Calculated properties

hexagonal Mo₂VN₃ [P6̄m2] by DFT (PBEsol) => average volume per atom 9 A^3/atom
orthorhombic In₃Ag₃Sb₂ [Pmm2], at 4 GPa by PET-OMat-S (machine-learned potential) => average volume per atom 23 A^3/atom
rhombohedral Zn₄Mg₄S₅Se₃ [R3m], -1% (0001) biaxial strain by SevenNet-0 (machine-learned potential) => average volume per atom 23 A^3/atom
trigonal ZnCd₃S₃Se [P3m1] by DFT-LDA => average volume per atom 24 A^3/atom
InGaCuO4 [R3m] by DFT (PBEsol) => average volume per atom 12 A^3/atom
rock-salt ScAs [Fm-3m], +2% biaxial strain in the (001) plane by DFT (r2SCAN) => average volume per atom 21 A^3/atom; vs measured: unstrained ScAs (Fm-3m): volume = 20.39 Å³/atom (diffraction)
orthorhombic ZnMgCd₂Te₄ [P222₁] by PBE+D3 => average volume per atom 33 A^3/atom
monoclinic In [C2/m] by DFT-LDA => average volume per atom 25 A^3/atom; vs measured: In (I4/mmm): volume = 26.02 Å³/atom (diffraction)
orthorhombic SnZnO₂ [Imma] by SevenNet-0+D3(BJ) (machine-learned potential) => average volume per atom 16 A^3/atom
tetragonal Cr₂HfN₃ [I4/mmm] by DFT (PBEsol) => average volume per atom 10 A^3/atom
stannite SnMnCu₂S₄, uniaxially strained by -1.5% along [100] by DFT (PBE) => average volume per atom 21 A^3/atom
RuIr2 [P-3m1] by DFT (PBE) => average volume per atom 14 A^3/atom
beta-Mg2P2O7 [C2/m] by DFT (PBEsol) => average volume per atom 11 A^3/atom; vs measured: volume = 10.69 Å³/atom (diffraction)
rhombohedral GaInSe₂Te [R3m] by PBE+D3(BJ) => average volume per atom 25 A^3/atom
orthorhombic Hf₂ScRbO₆ [Amm2] by MACE-MPA-0+D3(BJ) (machine-learned potential) => average volume per atom 14 A^3/atom
Ga3Al2As2Sb3 [R3m] by PET-OMAD-S (machine-learned potential) => average volume per atom 26 A^3/atom
monoclinic MoWS₄ [Pm] by rev-vdW-DF2 => average volume per atom 18 A^3/atom
NaAgClBr [R3m], +0.75% biaxial strain in the (0001) plane by RPBE => average volume per atom 27 A^3/atom
hexagonal SnCu₃ [P6₃/mmc] by r²SCAN+D3(BJ)-ATM => average volume per atom 14 A^3/atom; vs measured: SnCu3 (Cmcm): volume = 14.27 Å³/atom (293 K, diffraction)
rhombohedral Ni₄Pt [R3̄m], -1% (0001) biaxial strain by DFT (PBE) => average volume per atom 12 A^3/atom
tetragonal Ni₂CaGe₂ [I4/mmm] by DFT (r2SCAN) => average volume per atom 16 A^3/atom
monoclinic CrMoSi₂ [P2₁], +0.8% (100) biaxial strain by CHGNet 0.3.0 (machine-learned potential) => average volume per atom 13 A^3/atom
tetragonal TaSc [P4/mmm] by AM05 => average volume per atom 19 A^3/atom
Ta4GaTe4Se4 [F-43m] by MACE-MPA-0 (machine-learned potential) => average volume per atom 26 A^3/atom; vs measured: volume = 24.51 Å³/atom (295 K, diffraction)